When TaWS2Te2 in Cm is calculated with r2SCAN+D3(BJ), the a is 13.05 Å, the unit-cell edge length b is 3.433 Å, the unit cell dimension c is 5.961 Å, the ρ is 8.607 g cm⁻³, the ⟨d_NN⟩ is 2.530 Å and the β angle of the conventional unit cell is 98.72 deg.
When SiGe₃ in P4̄m2 is calculated with PBEsol, the a is 3.977 Å, the unit cell dimension c is 5.609 Å, the ρ is 4.604 g cm⁻³, the ⟨d_NN⟩ is 2.424 Å, the minimum first-shell coordination distance d_min of Ge is 2.415 Å and the maximum first-shell bond length around germanium is 2.452 Å.
When Y₂Ni₂SiTe in R3m is calculated with LDA, the a is 4.287 Å, the unit cell dimension c is 21.30 Å, the ρ is 6.627 g cm⁻³, the ⟨d_NN⟩ is 2.563 Å, the minimum first-shell coordination distance d_min of Y is 2.454 Å and the maximum first-shell bond length around yttrium is 3.135 Å.
When Ag₄PdNiSn₂ in Pm is calculated with PBEsol, the a is 4.857 Å, the unit-cell edge length b is 4.613 Å, the unit cell dimension c is 5.949 Å, the ρ is 10.39 g cm⁻³, the ⟨d_NN⟩ is 2.783 Å and the β angle of the conventional unit cell is 90.29 deg.
We ran PBEsol on Tl₃SbS₃ in R3m and found that its a is 9.378 Å, its unit cell dimension c is 7.368 Å, its ρ is 7.377 g cm⁻³, its ⟨d_NN⟩ is 2.685 Å, its minimum first-shell coordination distance d_min of Sb is 2.458 Å and its maximum first-shell bond length around antimony is 2.458 Å. When it is measured, a = 9.519, c = 7.364 Å (diffraction).
When MgZnSi₂N₄ in P2₁ is calculated with PBEsol, the a is 5.253 Å, the unit-cell edge length b is 5.021 Å, the unit cell dimension c is 6.348 Å, the ρ is 4.005 g cm⁻³, the ⟨d_NN⟩ is 1.820 Å and the β angle of the conventional unit cell is 90.03 deg.
When MgZnSi₂O₆ in R3 (uniaxially strained by -1.2% along [112̄0]) is calculated with PBEsol, the a is 4.752 Å, the unit cell dimension c is 13.73 Å, the ρ is 4.526 g cm⁻³, the ⟨d_NN⟩ is 1.810 Å, the minimum first-shell coordination distance d_min of Mg is 1.994 Å and the maximum first-shell bond length around magnesium is 2.193 Å.
When Co₂NiSi₆ in Immm (uniaxially strained by +0.5% along [001]) is calculated with PBEsol, the a is 3.761 Å, the unit-cell edge length b is 5.318 Å, the unit cell dimension c is 11.35 Å, the ρ is 5.047 g cm⁻³, the ⟨d_NN⟩ is 2.300 Å and the minimum first-shell coordination distance d_min of Ni is 2.315 Å.
When Fe₃Co₄Ni₂Si₃ in P3̄m1 (+2% (0001) biaxial strain) is calculated with PBE, the a is 4.052 Å, the unit cell dimension c is 9.638 Å, the ρ is 7.328 g cm⁻³, the ⟨d_NN⟩ is 2.390 Å, the minimum first-shell coordination distance d_min of Si is 2.355 Å and the maximum first-shell bond length around silicon is 2.841 Å.
When ZrGa2-type TiAl₂ (uniaxially strained by +2.25% along [001]) is calculated with PBE, the a is 3.910 Å, the unit-cell edge length b is 12.10 Å, the unit cell dimension c is 4.096 Å, the ρ is 3.491 g cm⁻³, the ⟨d_NN⟩ is 2.728 Å and the minimum first-shell coordination distance d_min of Ti is 2.722 Å. Experiment gives TiAl2 (Cmmm) a = 3.959, b = 12.094 Å (diffraction, on the paper's own axes). Experiment gives unstrained TiAl2 (I41/amd) a density of 3.512 g/cm³ (X-ray density).
When ZrVTe₈ in P422 (uniaxially strained by -0.5% along [110]) is calculated with PBEsol, the a is 6.419 Å, the unit cell dimension c is 6.899 Å, the ρ is 6.793 g cm⁻³, the ⟨d_NN⟩ is 2.826 Å, the minimum first-shell coordination distance d_min of Te is 2.814 Å and the maximum first-shell bond length around tellurium is 2.936 Å.
When MgZn3O4 in Cm (at 7.5 GPa) is calculated with PBEsol, the a is 11.60 Å, the unit-cell edge length b is 3.209 Å, the unit cell dimension c is 5.521 Å, the ρ is 5.228 g cm⁻³, the ⟨d_NN⟩ is 1.937 Å and the minimum first-shell coordination distance d_min of Zn is 1.937 Å.